| formula | symmetry | case | method | remark | result | experiment |
|---|---|---|---|---|---|---|
| BiNdO2Te | P21/m | - | r2SCAN+SOC | - | net moment 0.60 μB per atom | - |
| CdHf4C2As | P-6m2 | - | DFT (r2SCAN) | - | volume 16.7 Å³ per atom | - |
| W2MoSe6 | P-6m2 | - | sX-LDA | - | calculated smallest direct gap 1.605 eV | - |
| C10H8N2 | P21/c | - | r2SCAN+D3(BJ) | - | volume 10.1 Å³ per atom | volume 10.67 Å³/atom (100 K, diffraction) |
| C6H2Br2N2O | P212121 | at 4 GPa | rVV10 | doubtful | hole mass (harmonic mean over directions) 4.667 m_e | - |
| Ca3V2O6 | R-3c | - | hybrid DFT (HSE06) | - | largest spin moment on one atom 1.849 μB | - |
| Sc4C2SbAs | P-6m2 | - | DFT (PBEsol) | - | density of states within about 0.2 eV of the Fermi level 0.289 states/eV per atom | - |
| Ag2AuPt | R-3m | - | BEEF-vdW | - | density of states within about 0.2 eV of the Fermi level 0.345 states/eV per atom; mean Fermi velocity 9.575 10⁵ m/s | - |